First-principles data

## NbZr₃C₂N₂ [Cmmm], at the lattice parameters of HfZr₃C₂N₂
GGA-PBEsol results
electron-phonon coupling constant λ: 0.634
electrons' mean free path at 300 K: 5.039 nm

## HfAgInSn [Pmmm]
r2SCAN meta-GGA results
electron-phonon coupling constant λ: 0.439
electrons' mean free path at 300 K: 8.783 nm

## rock-salt TaC [Fm-3m], +3% uniaxial strain along [110]
GGA-PBEsol results
electron-phonon coupling constant λ: 0.821
electrons' mean free path at 300 K: 4.347 nm
measured: unstrained TaC (Fm-3m): electron–phonon coupling constant = 0.62

## YCu₅ [F-43m]
r2SCAN meta-GGA results
electron-phonon coupling constant λ: 0.367
electrons' mean free path at 300 K: 5.825 nm

## MgLa₃O [Pm-3m]
r2SCAN meta-GGA results
electron-phonon coupling constant λ: 0.444
electrons' mean free path at 300 K: 5.322 nm

## Mo2C [Pnnm], on the lattice of Nb2C
r2SCAN meta-GGA results
electron-phonon coupling constant λ: 1.000
electrons' mean free path at 300 K: 2.196 nm
measured: unstrained Mo2C (Pbcn): electron–phonon coupling constant = 0.51 (polycrystal, by McMillan's formula, inverted McMillan formula)

## Ca2Zn3 [Immm]
r2SCAN meta-GGA results
electron-phonon coupling constant λ: 0.393
electrons' mean free path at 300 K: 7.569 nm

## ZrPt₇ [Fm-3m]
r2SCAN meta-GGA results
electron-phonon coupling constant λ: 0.374
electrons' mean free path at 300 K: 5.722 nm

## ZrTi₂Si₆ [C222]
r2SCAN meta-GGA results
electron-phonon coupling constant λ: 0.396
electrons' mean free path at 300 K: 7.793 nm

## LaCuAl [Imm2]
r2SCAN meta-GGA results
electron-phonon coupling constant λ: 0.477
electrons' mean free path at 300 K: 3.414 nm

## Ta₂WGe₂Si₄ [C222]
r2SCAN meta-GGA results
electron-phonon coupling constant λ: 0.193
electrons' mean free path at 300 K: 14.89 nm

## Li₂RhIn [F-43m]
r2SCAN meta-GGA results
electron-phonon coupling constant λ: 0.275
electrons' mean free path at 300 K: 13.55 nm

## SrYPt2 [Amm2], on the lattice of CaYPt2
GGA-PBEsol results
electron-phonon coupling constant λ: 0.232
electrons' mean free path at 300 K: 11.69 nm

## Co2HfSi2 [I4/mmm], -3% biaxial strain in the (100) plane
GGA-PBEsol results
electron-phonon coupling constant λ: 0.236
electrons' mean free path at 300 K: 9.541 nm

## delafossite PtCoO₂, [0001]–[11-20] shear strain: +2.25%
GGA-PBEsol results
electron-phonon coupling constant λ: 0.075
electrons' mean free path at 300 K: 54.23 nm

## HfTiB4 [Pmmm]
r2SCAN meta-GGA results
electron-phonon coupling constant λ: 0.120
electrons' mean free path at 300 K: 38.31 nm

## CoAl [P4/mmm]
GGA-PBEsol results
electron-phonon coupling constant λ: 0.062
electrons' mean free path at 300 K: 64.33 nm

## Ru₂Rh [I4/mmm]
r2SCAN meta-GGA results
remark: doubtful
electron-phonon coupling constant λ: 0.538

## CuAl₃ [P2/c]
r2SCAN meta-GGA results
electron-phonon coupling constant λ: 0.390
electrons' mean free path at 300 K: 15.39 nm

## TaRh [P2₁/m]
r2SCAN meta-GGA results
electron-phonon coupling constant λ: 0.618
electrons' mean free path at 300 K: 5.328 nm

## Au₃In [Pmm2]
GGA-PBEsol results
electron-phonon coupling constant λ: 0.452
electrons' mean free path at 300 K: 10.32 nm

## TiWMo₂Si₈ [Pmmm]
r2SCAN meta-GGA results
electron-phonon coupling constant λ: 0.204
electrons' mean free path at 300 K: 12.86 nm

## WZn₇ [Fm-3m]
r2SCAN meta-GGA results
electron-phonon coupling constant λ: 0.261
electrons' mean free path at 300 K: 12.30 nm

## alpha-Al, [001]–[110] shear strain: +1.12%
r2SCAN meta-GGA results
electron-phonon coupling constant λ: 0.384
electrons' mean free path at 300 K: 26.54 nm
measured: unstrained Al (Fm-3m): electron–phonon coupling constant = 0.38 (by McMillan's formula)